Relaxed structures from a DFT study of Na on Bi's site in Bi2Se3 (R-3m)

They can include metastable forms and reference structures, such as a clean host or a free molecule. Learned potentials proposed many of the starting structures, and made any amorphous part.

A periodic cell (Bi19NaSe30), relaxed in DD-RSH-CAM:
50
Lattice="-10.3616 3.5894 0 -4.1447 -4.7858 -9.76 -6.217 -5.9823 9.76" pbc="T T T"
Bi -8.265 -2.473 -7.86
Bi -12.409 -2.306 -7.798
Se -10.346 -3.554 -6.301
Se -6.178 -3.56 -6.298
Se -14.471 -3.543 -6.262
Se -12.404 0.081 -6.292
Se -16.594 -4.795 -3.467
Se -12.428 -4.805 -3.458
Se -8.298 -4.783 -3.465
Se -14.484 -1.232 -3.482
Se -10.407 -1.188 -3.466
Se -6.228 -1.197 -3.46
Bi -4.149 -2.368 -1.953
Bi -12.463 -2.347 -1.973
Bi -18.661 -5.994 -1.875
Bi -10.364 -6.024 -1.937
Bi -6.236 -5.997 -1.916
Bi -14.528 -5.926 -1.916
Bi -8.28 -2.418 -1.941
Bi -10.42 1.188 -1.876
Se -14.517 -3.636 -0.07
Se -6.274 -3.538 -0.088
Se -10.359 -10.727 -0.016
Se -16.573 -7.175 0.019
Se -12.426 -7.18 -0.025
Se -8.248 -7.16 0.014
Se -4.088 -0.073 -0.005
Se -12.411 0.002 -0.038
Se -10.28 -3.644 0.116
Se -8.455 -0.04 0.127
Na -14.543 -0.953 1.514
Bi -8.381 -4.662 1.822
Bi -10.344 -8.335 1.91
Bi -16.456 -4.769 1.925
Bi -12.582 -4.817 1.946
Bi -10.32 -1.025 1.866
Bi -6.119 -1.219 1.982
Bi -2.117 -1.205 1.975
Se -10.381 -5.903 3.418
Se -8.298 -2.339 3.419
Se -14.515 -6.128 3.453
Se -13.319 -2.559 3.507
Se -4.129 -2.321 3.456
Se -15.7 -2.546 3.555
Se -8.273 -7.168 6.263
Se -10.436 -3.648 6.291
Se -6.219 -3.623 6.28
Se -14.464 -3.655 6.452
Bi -8.283 -4.791 7.825
Bi -12.381 -4.769 7.868

A periodic cell (Bi19NaSe30, charge +1, net moment 1 μB), relaxed in DD-RSH-CAM:
50
Lattice="-10.3616 3.5894 0 -4.1447 -4.7858 -9.76 -6.217 -5.9823 9.76" pbc="T T T"
Bi -8.267 -2.48 -7.846
Bi -12.385 -2.316 -7.813
Se -10.344 -3.562 -6.296
Se -6.173 -3.561 -6.295
Se -14.445 -3.53 -6.271
Se -12.393 0.063 -6.297
Se -16.564 -4.774 -3.476
Se -12.421 -4.795 -3.474
Se -8.289 -4.787 -3.479
Se -14.482 -1.217 -3.494
Se -10.406 -1.184 -3.483
Se -6.204 -1.202 -3.484
Bi -12.469 -2.359 -1.99
Bi -8.268 -2.414 -1.96
Bi -10.349 -5.986 -1.948
Bi -6.216 -5.974 -1.92
Bi -18.635 -5.946 -1.894
Bi -14.519 -5.903 -1.916
Bi -4.16 -2.372 -1.949
Bi -10.429 1.163 -1.908
Se -6.268 -3.534 -0.093
Se -12.35 0.041 -0.078
Se -10.34 -10.723 -0.044
Se -16.568 -7.196 -0.018
Se -8.244 -7.171 -0.001
Se -14.491 -3.596 -0.043
Se -4.096 -0.048 -0.027
Se -12.421 -7.079 0.061
Se -10.281 -3.625 0.101
Se -8.414 -0.039 0.104
Na -14.537 -0.969 1.508
Bi -8.392 -4.656 1.804
Bi -10.34 -8.353 1.911
Bi -12.586 -4.866 1.947
Bi -16.511 -4.823 1.881
Bi -10.219 -1.025 1.865
Bi -6.077 -1.222 1.974
Bi -2.07 -1.19 1.966
Se -10.375 -5.922 3.405
Se -8.265 -2.34 3.422
Se -4.078 -2.348 3.425
Se -14.531 -6.125 3.45
Se -16.06 -2.517 3.513
Se -13.751 -2.611 3.786
Se -8.273 -7.141 6.276
Se -10.392 -3.616 6.283
Se -6.216 -3.595 6.276
Se -14.402 -3.626 6.364
Bi -12.317 -4.777 7.835
Bi -8.242 -4.798 7.822
